{"formula": "GaZr4S8", "sg": "R-3m", "xc": "r2SCAN+rVV10", "remark": "metallic, and in good metals electrons carry most of the heat", "Pugh's ductility index (B/G)": 0.86, "longitudinal elastic wave velocity (vl) [km/s]": 4.14, "shear sound velocity [km/s]": 2.79, "average elastic wave velocity vm [km/s]": 3.05, "TD [K]": 319, "κ_min [W/mK]": 0.67}
{"formula": "Ca3GaN3", "sg": "P63/m", "xc": "r2SCAN", "Pugh's ductility index (B/G)": 1.54, "longitudinal elastic wave velocity (vl) [km/s]": 6.89, "shear sound velocity [km/s]": 4.07, "average elastic wave velocity vm [km/s]": 4.51, "TD [K]": 533, "κ_min [W/mK]": 1.3}
{"formula": "In2Se5", "sg": "C2/m", "xc": "r2SCAN+rVV10", "Pugh's ductility index (B/G)": 1.73, "longitudinal elastic wave velocity (vl) [km/s]": 2.71, "shear sound velocity [km/s]": 1.55, "average elastic wave velocity vm [km/s]": 1.72, "TD [K]": 171, "κ_min [W/mK]": 0.36}
{"formula": "SrZn3Al", "sg": "I4mm", "xc": "r2SCAN", "remark": "metallic, and in good metals electrons carry most of the heat", "Pugh's ductility index (B/G)": 2.03, "longitudinal elastic wave velocity (vl) [km/s]": 4.29, "shear sound velocity [km/s]": 2.34, "average elastic wave velocity vm [km/s]": 2.61, "TD [K]": 284, "κ_min [W/mK]": 0.67}
{"formula": "Cu2HgSiS4", "sg": "Pmn21", "xc": "r2SCAN", "Pugh's ductility index (B/G)": 2.62, "longitudinal elastic wave velocity (vl) [km/s]": 4.79, "shear sound velocity [km/s]": 2.41, "average elastic wave velocity vm [km/s]": 2.70, "TD [K]": 300, "κ_min [W/mK]": 0.75}
{"formula": "V3WFe2", "sg": "Cmmm", "xc": "r2SCAN", "remark": "metallic, and in good metals electrons carry most of the heat", "Pugh's ductility index (B/G)": 1.69, "longitudinal elastic wave velocity (vl) [km/s]": 5.54, "shear sound velocity [km/s]": 3.18, "average elastic wave velocity vm [km/s]": 3.54, "TD [K]": 445, "κ_min [W/mK]": 1.2}
{"formula": "Pd9AuZn2", "sg": "P4/mmm", "xc": "r2SCAN", "remark": "metallic, and in good metals electrons carry most of the heat", "Pugh's ductility index (B/G)": 4.06, "longitudinal elastic wave velocity (vl) [km/s]": 4.38, "shear sound velocity [km/s]": 1.89, "average elastic wave velocity vm [km/s]": 2.13, "TD [K]": 258, "κ_min [W/mK]": 0.75}
{"formula": "Sr16Ti12O39", "sg": "P1", "xc": "r2SCAN+U", "remark": "metallic, and in good metals electrons carry most of the heat", "Pugh's ductility index (B/G)": 1.70, "longitudinal elastic wave velocity (vl) [km/s]": 7.27, "shear sound velocity [km/s]": 4.18, "average elastic wave velocity vm [km/s]": 4.64, "TD [K]": 589, "κ_min [W/mK]": 1.6}
{"formula": "erbium gallium garnet (Er3Ga5O12)", "xc": "r2SCAN", "Pugh's ductility index (B/G)": 1.97, "longitudinal elastic wave velocity (vl) [km/s]": 6.34, "shear sound velocity [km/s]": 3.49, "average elastic wave velocity vm [km/s]": 3.89, "TD [K]": 515, "κ_min [W/mK]": 1.5}
{"formula": "Mn3Rh4Zn", "sg": "Pmmm", "xc": "r2SCAN", "remark": "metallic, and in good metals electrons carry most of the heat", "Pugh's ductility index (B/G)": 2.18, "longitudinal elastic wave velocity (vl) [km/s]": 5.51, "shear sound velocity [km/s]": 2.94, "average elastic wave velocity vm [km/s]": 3.28, "TD [K]": 408, "κ_min [W/mK]": 1.1}
{"formula": "TiNb14V", "sg": "P4/mmm", "xc": "r2SCAN", "remark": "metallic, and in good metals electrons carry most of the heat", "Pugh's ductility index (B/G)": 4.84, "longitudinal elastic wave velocity (vl) [km/s]": 5.08, "shear sound velocity [km/s]": 2.05, "average elastic wave velocity vm [km/s]": 2.32, "TD [K]": 264, "κ_min [W/mK]": 0.75}
{"formula": "AgCuVO4", "sg": "Pnma", "xc": "r2SCAN", "Pugh's ductility index (B/G)": 2.93, "longitudinal elastic wave velocity (vl) [km/s]": 4.97, "shear sound velocity [km/s]": 2.41, "average elastic wave velocity vm [km/s]": 2.70, "TD [K]": 352, "κ_min [W/mK]": 1.0, "measured": "Debye temperature = 342 K (orthorhombic, powder, calorimetric, relaxation calorimetry)"}
{"formula": "CaMo6Te6", "sg": "P-6", "xc": "r2SCAN+rVV10", "remark": "metallic, and in good metals electrons carry most of the heat", "Pugh's ductility index (B/G)": 1.77, "longitudinal elastic wave velocity (vl) [km/s]": 3.45, "shear sound velocity [km/s]": 1.96, "average elastic wave velocity vm [km/s]": 2.18, "TD [K]": 221, "κ_min [W/mK]": 0.48}
{"formula": "Na2Pr4O2Cl9", "sg": "P21/m", "xc": "r2SCAN", "Pugh's ductility index (B/G)": 2.13, "longitudinal elastic wave velocity (vl) [km/s]": 3.87, "shear sound velocity [km/s]": 2.08, "average elastic wave velocity vm [km/s]": 2.32, "TD [K]": 236, "κ_min [W/mK]": 0.52}
{"formula": "Ca2Bi2O5", "sg": "P-1", "xc": "r2SCAN", "Pugh's ductility index (B/G)": 1.74, "longitudinal elastic wave velocity (vl) [km/s]": 3.62, "shear sound velocity [km/s]": 2.07, "average elastic wave velocity vm [km/s]": 2.30, "TD [K]": 268, "κ_min [W/mK]": 0.66}
{"formula": "Au6Zn5Al", "sg": "C2/m", "xc": "r2SCAN", "remark": "metallic, and in good metals electrons carry most of the heat", "Pugh's ductility index (B/G)": 5.57, "longitudinal elastic wave velocity (vl) [km/s]": 3.52, "shear sound velocity [km/s]": 1.34, "average elastic wave velocity vm [km/s]": 1.52, "TD [K]": 181, "κ_min [W/mK]": 0.55}
{"formula": "Ti4MnIr3", "sg": "I4/mmm", "xc": "r2SCAN", "remark": "metallic, and in good metals electrons carry most of the heat", "Pugh's ductility index (B/G)": 3.15, "longitudinal elastic wave velocity (vl) [km/s]": 5.16, "shear sound velocity [km/s]": 2.44, "average elastic wave velocity vm [km/s]": 2.74, "TD [K]": 335, "κ_min [W/mK]": 0.94}
{"formula": "CuAu6Al", "sg": "I4/mmm", "xc": "r2SCAN", "remark": "metallic, and in good metals electrons carry most of the heat", "Pugh's ductility index (B/G)": 5.45, "longitudinal elastic wave velocity (vl) [km/s]": 3.41, "shear sound velocity [km/s]": 1.31, "average elastic wave velocity vm [km/s]": 1.49, "TD [K]": 174, "κ_min [W/mK]": 0.52}
{"formula": "RbBaAsS4", "sg": "P21/m", "xc": "r2SCAN+rVV10", "Pugh's ductility index (B/G)": 1.67, "longitudinal elastic wave velocity (vl) [km/s]": 3.03, "shear sound velocity [km/s]": 1.75, "average elastic wave velocity vm [km/s]": 1.94, "TD [K]": 188, "κ_min [W/mK]": 0.38}
{"formula": "NbMnNi6", "sg": "P4/mmm", "xc": "r2SCAN", "remark": "metallic, and in good metals electrons carry most of the heat", "Pugh's ductility index (B/G)": 2.07, "longitudinal elastic wave velocity (vl) [km/s]": 6.14, "shear sound velocity [km/s]": 3.33, "average elastic wave velocity vm [km/s]": 3.71, "TD [K]": 488, "κ_min [W/mK]": 1.4}
{"formula": "MgCrTeO6", "sg": "P-31c", "xc": "r2SCAN", "Pugh's ductility index (B/G)": 1.70, "longitudinal elastic wave velocity (vl) [km/s]": 7.81, "shear sound velocity [km/s]": 4.49, "average elastic wave velocity vm [km/s]": 4.98, "TD [K]": 684, "κ_min [W/mK]": 2.0}
{"formula": "Sc2Al3Ge2", "sg": "C2/m", "xc": "r2SCAN", "remark": "metallic, and in good metals electrons carry most of the heat", "Pugh's ductility index (B/G)": 1.43, "longitudinal elastic wave velocity (vl) [km/s]": 6.52, "shear sound velocity [km/s]": 3.92, "average elastic wave velocity vm [km/s]": 4.34, "TD [K]": 496, "κ_min [W/mK]": 1.2}
{"formula": "ScCu2Al3", "sg": "P6/mmm", "xc": "r2SCAN", "remark": "metallic, and in good metals electrons carry most of the heat", "Pugh's ductility index (B/G)": 1.37, "longitudinal elastic wave velocity (vl) [km/s]": 7.00, "shear sound velocity [km/s]": 4.26, "average elastic wave velocity vm [km/s]": 4.71, "TD [K]": 561, "κ_min [W/mK]": 1.4}
{"formula": "Mg6Zn5In", "sg": "P2/m", "xc": "r2SCAN", "remark": "metallic, and in good metals electrons carry most of the heat", "Pugh's ductility index (B/G)": 3.00, "longitudinal elastic wave velocity (vl) [km/s]": 4.21, "shear sound velocity [km/s]": 2.02, "average elastic wave velocity vm [km/s]": 2.27, "TD [K]": 257, "κ_min [W/mK]": 0.66}
{"formula": "RuAg2Zn5", "sg": "I4/mmm", "xc": "r2SCAN", "remark": "metallic, and in good metals electrons carry most of the heat", "Pugh's ductility index (B/G)": 2.78, "longitudinal elastic wave velocity (vl) [km/s]": 4.49, "shear sound velocity [km/s]": 2.21, "average elastic wave velocity vm [km/s]": 2.49, "TD [K]": 303, "κ_min [W/mK]": 0.83}
{"formula": "Sr6ZnIr2O12", "sg": "C2/m", "xc": "r2SCAN", "Pugh's ductility index (B/G)": 1.99, "longitudinal elastic wave velocity (vl) [km/s]": 5.64, "shear sound velocity [km/s]": 3.09, "average elastic wave velocity vm [km/s]": 3.45, "TD [K]": 427, "κ_min [W/mK]": 1.1}
{"formula": "V2Co3Ga", "sg": "Cmmm", "xc": "r2SCAN", "remark": "metallic, and in good metals electrons carry most of the heat", "Pugh's ductility index (B/G)": 1.80, "longitudinal elastic wave velocity (vl) [km/s]": 6.50, "shear sound velocity [km/s]": 3.68, "average elastic wave velocity vm [km/s]": 4.09, "TD [K]": 532, "κ_min [W/mK]": 1.5}
{"formula": "KBaB5O9", "sg": "P21/c", "xc": "r2SCAN", "Pugh's ductility index (B/G)": 1.58, "longitudinal elastic wave velocity (vl) [km/s]": 4.61, "shear sound velocity [km/s]": 2.70, "average elastic wave velocity vm [km/s]": 2.99, "TD [K]": 383, "κ_min [W/mK]": 1.0}
{"formula": "ScMgPtIn", "sg": "F-43m", "xc": "r2SCAN", "remark": "metallic, and in good metals electrons carry most of the heat", "Pugh's ductility index (B/G)": 3.31, "longitudinal elastic wave velocity (vl) [km/s]": 4.07, "shear sound velocity [km/s]": 1.89, "average elastic wave velocity vm [km/s]": 2.13, "TD [K]": 238, "κ_min [W/mK]": 0.62}
{"formula": "La2PdScO6", "sg": "C2/m", "xc": "r2SCAN", "Pugh's ductility index (B/G)": 2.60, "longitudinal elastic wave velocity (vl) [km/s]": 5.94, "shear sound velocity [km/s]": 2.99, "average elastic wave velocity vm [km/s]": 3.36, "TD [K]": 422, "κ_min [W/mK]": 1.2}
{"formula": "Pd3Te8", "sg": "R-3", "xc": "r2SCAN+rVV10", "remark": "metallic, and in good metals electrons carry most of the heat", "Pugh's ductility index (B/G)": 2.26, "longitudinal elastic wave velocity (vl) [km/s]": 3.73, "shear sound velocity [km/s]": 1.97, "average elastic wave velocity vm [km/s]": 2.20, "TD [K]": 224, "κ_min [W/mK]": 0.50}
{"formula": "ScTiCoRu", "sg": "P4mm", "xc": "r2SCAN", "remark": "metallic, and in good metals electrons carry most of the heat", "Pugh's ductility index (B/G)": 1.84, "longitudinal elastic wave velocity (vl) [km/s]": 6.14, "shear sound velocity [km/s]": 3.45, "average elastic wave velocity vm [km/s]": 3.84, "TD [K]": 464, "κ_min [W/mK]": 1.2}